formula & symmetry & case & method & mean atomic volume [A^3/atom] & expt. \\
\hline
SnSi3CGe3 & Amm2 & -1% uniaxial strain along [010] & PET-OMat-S (machine-learned potential) & 19.2 & - \\
Ba3HfSn2O9 & P4/mmm & -3% biaxial strain in the (001) plane & PET-OMat-S (machine-learned potential) & 14.1 & - \\
alpha-PbO$_2$ & - & under biaxial strain of -1% in the (100) plane & PET-OMAD-S+D3(BJ) (machine-learned potential) & 13.3 & unstrained PbO2 (Pbcn): volume = 13.49 Å³/atom (diffraction) \\
YMn2GeC & Cmcm & no spin & DFT (PBEsol) & 13.5 & - \\
GeHf5N8 & Pm & - & DFT (PBE) & 15.7 & - \\
trigonal Al$_3$PAsSb & No. 156 & - & DFT (PBEsol) & 24.0 & - \\
rhombohedral In$_2$SbBi & No. 160 & under biaxial strain of +1.6% in the (0001) plane & PBE+D3(BJ) & 37.7 & - \\
Mg4Se3Te & Cm & -3% biaxial strain in the (001) plane & PET-MAD-S 1.6 (machine-learned potential) & 27.3 & - \\
MgZnO2 & R-3m & -2% uniaxial strain along [0001] & CHGNet 0.3.0 (machine-learned potential) & 9.8 & - \\
orthorhombic ordered Sn$_{0.5}$Ge$_{0.25}$Si$_{0.25}$Se$_2$ & No. 35 & - & DFT (PBEsol) & 24.7 & - \\
rhombohedral Mg$_2$Ni$_3$Ga & No. 166 & +4.5% axial strain in the [1$\bar{1}$00] direction & DFT (PBEsol) & 13.8 & - \\
cubic NaNbO$_3$ & No. 221 & - & MACE-MPA-0 (machine-learned potential) & 12.9 & volume = 12.24 Å³/atom (diffraction) \\